Calculated properties

crystal  symmetry  system  theory  remark  calculated direct band gap [eV]  experiment
hexagonal CdKCO3F  P-6m2, No. 187  -  GW (G₀W₀@PBE)  -  3.860  optical gap = 5.11 eV (powder, diffuse reflectance)
zinc-blende BP  F-43m, No. 216  uniaxial strain ε = -1% along [111]  HSEsol  -  4.220  BP (F-43m): smallest direct gap = 4.25 eV (film, photo- and electroreflectance)
trigonal SrBa2Si6N2O12  P3, No. 143  at 12 gigapascals  HSE06@PBE  -  7.076  -
rock-salt InN  -  -  PBEsol+SOC  doubtful: the gap is so narrow that the bands may be crossed or inverted  0.882  InN (wurtzite, P63mc): band gap = 0.69 eV (298 K)
monoclinic NbCl2Br2  Cm, No. 8  at 3 gigapascals  PBE0@PBE  -  2.449  -
orthorhombic GaYBa2Te5  Cmc2_1, No. 36  uniaxial strain ε = -2.4% along [001]  HSE06@PBE  -  0.885  unstrained GaYBa2Te5 (Cmc21): band gap = 1.08 eV (powder, diffuse reflectance)
trigonal HfSSe  P3m1, No. 156  -  DFT (LDA)  doubtful: the gap is so narrow that the bands may be crossed or inverted  0.964  -
LiF  Fm-3m  at 7.5 GPa  GW (G₀W₀@PBE)  -  14.60  LiF (Fm-3m) at ambient pressure: band gap = 13.7 eV (single crystal, optical absorption)
cubic ZrSiO4  F-43m, No. 216  -  mBJ  -  6.675  -
tetragonal Hf2LaKO6  P4/mmm, No. 123  -  HSE06@PBE  -  5.461  -
trigonal GaYN2  P3m1, No. 156  (0001) plane strained biaxially by +1.2%  hybrid DFT (HSE06)  -  2.043  -
Cs2Ge2Cl3Br3  P-4m2  -  HSE06@PBE  -  1.627  -
orthorhombic TiSiO4  Cmmm, No. 65  (001) plane strained biaxially by -0.75%  DFT (PBEsol)  -  1.045  -
tetragonal InTlTe2  -  -  revTPSS  -  0.803  -
α-NaS  P-62m, No. 189  under uniaxial strain of -3% in the [1-100] direction, other dimensions fixed  HSE06@PBE  -  2.672  -
cinnabar-type HgSe  P3221  -0.5% biaxial strain in the (0001) plane  r2SCAN+D3(BJ)  -  0.831  unstrained HgSe (F-43m): band gap = 0.0 eV (zero-gap material)
2H-AlN  -  uniaxial strain ε = +3% along [11-20]  B3PW91  -  5.810  unstrained AlN (wurtzite, P63mc): band gap = 6.3 eV (298 K)
tetragonal HfMgO3  P4mm, No. 99  keeping the MgTiO3 lattice  DFT (PBE)  -  2.651  -
zinc-blende MgO  -  keeping the ZnO lattice  rSCAN  -  4.401  unstrained MgO (Fm-3m): band gap = 7.8 eV
rhombohedral Al2InGa2N5  R3m, No. 160  (0001) plane strained biaxially by +2%  DFT (PBE)  -  2.254  -
hexagonal SnNaN  P6_3mc, No. 186  uniaxial strain ε = -1% along [0001]  HSE06@PBE  -  2.203  -
monoclinic GaAl2InPAs3  Pm, No. 6  (001) plane strained biaxially by +0.5%  HSE06@PBE  -  1.813  -
cubic TiZrSr2O6  Fm-3m, No. 225  -  HSEsol  -  3.807  -
hexagonal AlB5As6  P-62m, No. 189  -  DFT (LDA)  -  0.594  -
tetragonal Li5Cl4Br  I4/mmm, No. 139  at 12 gigapascals  HSE03  -  7.269  -
tetragonal Sn5SSeTe3  I4mm, No. 107  keeping the Pb5SSeTe3 lattice  hybrid DFT (HSE06)  -  0.551  -
trigonal MoSeTe  P-3m1, No. 164  (0001) plane strained biaxially by +1%  HSE06@PBE  -  1.721  -
spinel Al2CdS4  Fd-3m, No. 227  -  hybrid DFT (HSE06)  -  3.545  Al2CdS4 (tetragonal, I-4): band gap = 4.2 eV (approximate)
ZrGeO4  I-4m2  +1.5% biaxial strain in the (110) plane  HSE06@PBE  -  4.836  -
PbAl2HfO6  Imm2  -2% biaxial strain in the (010) plane  DFT (PBE)  -  3.515  -
LiCaAlF6  P312  -  HSE06@PBE  -  10.27  LiCaAlF6 (P-31c): band gap = 12.65 eV (single crystal, synchrotron VUV reflection and luminescence excitation spectra)
Cs2PdC2  P-3m1  at 0.5 GPa  HSE06@PBE  -  2.783  -